crystal	space group	system	theory	remark	result	experiment
ordered Mg₀.₅Zn₀.₅O	P6̄m2, #187	-1.5% (101̄0) biaxial strain	HSE06@PBE	-	calculated VBM–CBM gap 2.99 eV	Mg0.5Zn0.5O (alloy): band gap 4.5 eV (film)
Mn3Sn	P63/mmc	-1% biaxial strain in the (0001) plane	GGA-PBE	doubtful	N(E) within ~0.2 eV of EF 0.753 states/eV per atom; degree of spin polarisation around EF -3.32 %	-
2H beta-GaSe	-	at a pressure of 1.5 GPa	BLYP+D3	without LO-TO splitting	maximum zone-center phonon frequency (no LO-TO splitting) 303 cm^-1	GaSe (hexagonal layered (beta), P63/mmc) at ambient pressure: highest zone-centre phonon 306.4 cm⁻¹ (single crystal, Raman scattering)
CdPtF₆	R3̄, #148	-	PET-OMAD-S (machine-learned potential)	-	atomic volume 14.0 Å^3/atom	volume 13.82 Å³/atom (diffraction)
CuPt-ordered InAs₀.₅Sb₀.₅	-	+0.8% (112̄0) biaxial strain	LDA	-	atomic volume 31.2 Å^3/atom	-
WSnTe4	P3m1	-	rSCAN	doubtful: it includes the strain energy of another functional's geometry	ΔHf 0.13 eV per atom	-
Zn₄VN₄	P4̄3m, #215	at a pressure of 2.5 GPa	GGA-PBEsol	-	N(E) within ~0.2 eV of EF 0.363 states/eV per atom; degree of spin polarisation around EF 71.38 %; largest atomic spin magnetic moment 0.851 μB	-
In3As2Sb	P2/m	-	PET-MAD-S 1.6 (machine-learned potential)	-	modulus of rigidity (Hill average) 30.01 GPa; VRH Young's modulus 76.98 GPa; Voigt-Reuss-Hill Poisson ratio ν_VRH 0.282; vL (polycrystal) 3.789 km/s; transverse wave speed cT in a polycrystalline solid 2.087 km/s; θD from elastic constants 237.7 K	-